Calculated properties

Formula  Space group  System  experimental value  Functional  Theoretical bandgap [eV]
ZnCsSbBrCl$_{5}$  P1  -  -  HSE06  4.14
delafossite CuLaO$_{2}$  R$\bar{3}$m  +2.4% equibiaxial strain in (0001)  -  DD-r²SCANH  4.45
AlGaPSb  Pmc2$_{1}$  -  -  AM05  0.26
zincblende magnesium telluride  -  -  band gap 3.5 eV (quoted in the Experimental column of Table 1)  GGA-PBEsol  2.35